Crystal, Space group, System, Functional, Result, experimental value
PbMnO2, "Pnma, no. 62", "double counting: following, kelvin: 600", "PBEsol+DMFT at 600 K, paramagnetic", gap of the paramagnet by DMFT 2.5 eV; paramagnet's largest lasting local moment along one axis by DMFT 4.8 μB; largest instantaneous local moment along one axis by DMFT 4.82 μB, -
CrCl3, "P6_3/mcm, no. 193", "double counting: following, kelvin: 600", "PBEsol+DMFT at 600 K, paramagnetic", gap of the paramagnet by DMFT 1.7 eV; paramagnet's largest lasting local moment along one axis by DMFT 3.0 μB; largest instantaneous local moment along one axis by DMFT 3.18 μB, "CrCl3 (monoclinic layered, C2/m): optical gap 3.1 eV (optical transmission)"
Na4MnFeO6, "C2, no. 5", "double counting: following, kelvin: 600", "PBEsol+DMFT at 600 K, paramagnetic", gap of the paramagnet by DMFT 0.9 eV; paramagnet's largest lasting local moment along one axis by DMFT 3.9 μB; largest instantaneous local moment along one axis by DMFT 4.03 μB, -
Li2FeO3, C2/m, "double counting: following, kelvin: 600", "PBEsol+DMFT at 600 K, paramagnetic", gap of the paramagnet by DMFT 0.8 eV; paramagnet's largest lasting local moment along one axis by DMFT 3.8 μB; largest instantaneous local moment along one axis by DMFT 3.92 μB, -
Sr2FeO4, "Cmce, no. 64", "double counting: following, kelvin: 600", "PBEsol+DMFT at 600 K, paramagnetic", gap of the paramagnet by DMFT 0.0 eV; paramagnet's largest lasting local moment along one axis by DMFT 3.8 μB; largest instantaneous local moment along one axis by DMFT 3.93 μB, -
Sr2NiRhO6, "Fm-3m, no. 225", "double counting: following, kelvin: 600", "PBEsol+DMFT at 600 K, paramagnetic", gap of the paramagnet by DMFT 0.5 eV; paramagnet's largest lasting local moment along one axis by DMFT 2.3 μB; largest instantaneous local moment along one axis by DMFT 2.61 μB, -
Li2AlCrO4, "P2/c, no. 13", "double counting: following, kelvin: 600", "PBEsol+DMFT at 600 K, paramagnetic", gap of the paramagnet by DMFT 3.2 eV; paramagnet's largest lasting local moment along one axis by DMFT 2.9 μB; largest instantaneous local moment along one axis by DMFT 3.06 μB, -
LiCoBO3, "Cc, no. 9", "double counting: following, kelvin: 600", "PBEsol+DMFT at 600 K, paramagnetic", gap of the paramagnet by DMFT 4.3 eV; paramagnet's largest lasting local moment along one axis by DMFT 2.9 μB; largest instantaneous local moment along one axis by DMFT 2.89 μB, -
Cs2VI2Cl3, Cmmm, "double counting: following, kelvin: 600", "PBEsol+DMFT at 600 K, paramagnetic", gap of the paramagnet by DMFT 0.6 eV; paramagnet's largest lasting local moment along one axis by DMFT 2.1 μB; largest instantaneous local moment along one axis by DMFT 2.33 μB, -
CoSi2O5, Cccm, "double counting: following, kelvin: 600", "PBEsol+DMFT at 600 K, paramagnetic", gap of the paramagnet by DMFT 5.4 eV; paramagnet's largest lasting local moment along one axis by DMFT 2.9 μB; largest instantaneous local moment along one axis by DMFT 2.90 μB, -
Ac2NiTcO6, "P2_1/c, no. 14", "double counting: following, kelvin: 600", "PBEsol+DMFT at 600 K, paramagnetic", gap of the paramagnet by DMFT 1.0 eV; paramagnet's largest lasting local moment along one axis by DMFT 2.6 μB; largest instantaneous local moment along one axis by DMFT 2.84 μB, -
Ba2CoInO5, "Imma, no. 74", "double counting: following, kelvin: 600", "PBEsol+DMFT at 600 K, paramagnetic", gap of the paramagnet by DMFT 2.0 eV; paramagnet's largest lasting local moment along one axis by DMFT 3.6 μB; largest instantaneous local moment along one axis by DMFT 3.68 μB, -
MgCd2Fe3O8, "C2/m, no. 12", "double counting: following, kelvin: 600", "PBEsol+DMFT at 600 K, paramagnetic", gap of the paramagnet by DMFT 1.2 eV; paramagnet's largest lasting local moment along one axis by DMFT 4.7 μB; largest instantaneous local moment along one axis by DMFT 4.71 μB, -
Li2TcCl6, "C2/m, no. 12", "double counting: following, kelvin: 600", "PBEsol+DMFT at 600 K, paramagnetic", gap of the paramagnet by DMFT 0.4 eV; paramagnet's largest lasting local moment along one axis by DMFT 2.7 μB; largest instantaneous local moment along one axis by DMFT 3.00 μB, -
Ba3Co2O6, "I4/mmm, no. 139", "double counting: following, kelvin: 600", "PBEsol+DMFT at 600 K, paramagnetic", gap of the paramagnet by DMFT 2.1 eV; paramagnet's largest lasting local moment along one axis by DMFT 3.7 μB; largest instantaneous local moment along one axis by DMFT 3.71 μB, -
BaCoTeO6, P312, "double counting: following, kelvin: 600", "PBEsol+DMFT at 600 K, paramagnetic", gap of the paramagnet by DMFT 0.7 eV; paramagnet's largest lasting local moment along one axis by DMFT 1.0 μB; largest instantaneous local moment along one axis by DMFT 1.55 μB, -
Li3Ni2AlO6, "C2/m, no. 12", "double counting: following, kelvin: 600", "PBEsol+DMFT at 600 K, paramagnetic", gap of the paramagnet by DMFT 0.3 eV; paramagnet's largest lasting local moment along one axis by DMFT 1.0 μB; largest instantaneous local moment along one axis by DMFT 1.34 μB, -
MnHfO3, "R-3, no. 148", "double counting: following, kelvin: 600", "PBEsol+DMFT at 600 K, paramagnetic", gap of the paramagnet by DMFT 4.7 eV; paramagnet's largest lasting local moment along one axis by DMFT 4.8 μB; largest instantaneous local moment along one axis by DMFT 4.87 μB, -
Sr2NiTaO6, "I4/m, no. 87", "double counting: following, kelvin: 600", "PBEsol+DMFT at 600 K, paramagnetic", "gap of the paramagnet by DMFT 0.0 eV; mass enhancement by DMFT 3.9; electronic heat capacity coefficient γ by DMFT, per formula unit 17.1 mJ/(mol K²); paramagnet's largest lasting local moment along one axis by DMFT 1.0 μB; largest instantaneous local moment along one axis by DMFT 1.36 μB", -
MnVO3-I, -, "double counting: following, kelvin: 600", "PBEsol+DMFT at 600 K, paramagnetic", gap of the paramagnet by DMFT 0.8 eV; paramagnet's largest lasting local moment along one axis by DMFT 4.8 μB, -
Y2Mn6O9, "C2/m, no. 12", "double counting: following, kelvin: 600", "PBEsol+DMFT at 600 K, paramagnetic", gap of the paramagnet by DMFT 3.4 eV; paramagnet's largest lasting local moment along one axis by DMFT 4.8 μB; largest instantaneous local moment along one axis by DMFT 4.86 μB, -
Ge3VO8, "Cmmm, no. 65", "double counting: following, kelvin: 600", "PBEsol+DMFT at 600 K, paramagnetic", gap of the paramagnet by DMFT 0.6 eV; paramagnet's largest lasting local moment along one axis by DMFT 1.0 μB; largest instantaneous local moment along one axis by DMFT 1.54 μB, -
Mn2Se3, "R-3c, no. 167", "double counting: following, kelvin: 600", "PBEsol+DMFT at 600 K, paramagnetic", gap of the paramagnet by DMFT 0.0 eV; paramagnet's largest lasting local moment along one axis by DMFT 4.1 μB; largest instantaneous local moment along one axis by DMFT 4.25 μB, -
Sr2FeRuO6, "P-1, no. 2", "double counting: following, kelvin: 600", "PBEsol+DMFT at 600 K, paramagnetic", gap of the paramagnet by DMFT 0.8 eV; paramagnet's largest lasting local moment along one axis by DMFT 4.6 μB; largest instantaneous local moment along one axis by DMFT 4.64 μB, -